Computed values

Compound	Space group	Case	Theory	Remark	Result	observed
Cu	Fm-3m	(110) surface, 9.0 Å film	PBE	-	mean nearest-neighbour (NN) spacing 2.508 Å; slab thickness between the outermost nuclei 7.529 Å; smallest interatomic separation 2.492 Å	-
cubic aluminum fluoride	-	-	r2SCAN	-	electron effective mass 0.57 m_0	-
In2TeSe	R3m	sheet, 1 layer	HSE06@PBE	-	theoretical bandgap energy 1.78 eV	-
SbAs	R3m	(11-20) surface, 18.3 Å film	PBEsol+D3(BJ)	-	theoretical bandgap energy 0.00 eV	bulk SbAs (R3m): band gap 0 eV (metallic, no gap)
ordered In$_{0.5}$Ga$_{0.5}$As$_{0.5}$Sb$_{0.5}$ (11$\bar{2}$0) surface	P3m1, #156	4.3 Å film	PBEsol	-	surface energy per unit area 0.43 J/m^2	-
gamma-Y2Si2O7	P21/c	(010) surface, 5.4 Å film	rev-vdW-DF2	doubtful: it includes the strain energy of another functional's geometry	surface energy per unit area 1.27 J/m^2	-
Pt$_{3}$Te$_{2}$	I4/mmm, #139	nanosheet, 4 layers	rev-vdW-DF2	doubtful	density of states within about 0.2 eV of the Fermi energy 0.431 states/eV per atom	-
Si$_{6}$C$_{5}$Ge	Cm, #8	-	PBE+SOC	-	density of states within about 0.4 eV of the Fermi energy 0.104 states/eV per atom	-
In$_{2}$B$_{2}$AlSb$_{5}$	C222$_{1}$, #20	-	PET-OMat-S (machine-learned potential)	-	transverse elastic wave velocity in the polycrystal 2.251 km s⁻¹; Debye temperature from elastic wave velocities 248.4 K	-
RuTiO$_{4}$	I4$_{1}$md, #109	-	PBEsol	-	cell volume per atom 10.3 Å^3/atom	-
α-tin monoxide	-	-	LAK	-	density of states within about 0.4 eV of the Fermi energy 0.029 states/eV per atom	-
Na$_{2}$PS$_{3}$ (110) surface	C2/m, #12	11.1 Å film	LDA	-	theoretical bandgap energy 2.75 eV	-
Ga$_{3}$NSb$_{2}$ (100) surface	I$\bar{4}$m2, #119	3.9 Å film	r2SCAN	doubtful	density of states within about 0.2 eV of the Fermi energy 0.118 states/eV per atom	-
strontiofluorite (strontium fluoride)	-	(111) surface plane, 13.2 Å film	r2SCAN	-	ionization potential 8.09 eV	SrF2 (Fm-3m): ionisation energy 10.96 eV (printed as work function, Fermi energy plus half the gap)
inverse perovskite strontium lithium hydride	Pm$\bar{3}$m, #221	neutral H vacancy defect, 40-atom cell, from the pure elements	optB88-vdW	doubtful: it includes the strain energy of another functional's geometry	formation energy 1.48 eV	-
LiInO (110) surface	P4/mmm, #123	6.4 Å film	MACE-MPA-0 (machine-learned potential)	-	surface energy per unit area 0.59 J/m^2	-
Ge$_{2}$As$_{2}$O	Cmc2$_{1}$, #36	-	MACE-MPA-0 (machine-learned potential)	-	compression modulus 27 GPa	-
hexagonal lanthanum oxide (0001) surface	-	18.1 Å film	PET-OMat-S (machine-learned potential)	-	surface energy per unit area 0.65 J/m^2	-
rock-salt TiN	Fm-3m	(001) surface, 16.8 Å film	PBEsol	-	electron work function 2.96 eV	TiN (Fm-3m): work function 4.5 eV
alpha-germanium nitride	-	C on the N site (site 3 of 4), 1 in 16	PET-OMat-S (machine-learned potential)	-	substitution energy 2.32 eV	-
TiSnSe4	Imma	(110) surface, 5.2 Å film	PBEsol	-	surface energy per unit area 0.30 J/m^2	-
ferroelectric LiTaO3	R3c	-	HSEsol	-	theoretical bandgap energy 5.12 eV	band gap 4.8 eV
GeSi$_{3}$C (010) surface	Cm, #8	7.1 Å film	r2SCAN	-	conduction band minimum below the vacuum level 4.87 eV	-
Cd2STe	R3m	neutral S vacancy (site 1 of 2), 32-atom cell	PBEsol	-	average outward breathing displacement of the defect's nearest neighbours -0.211 Å; maximum host-atom displacement 1.010 Å	-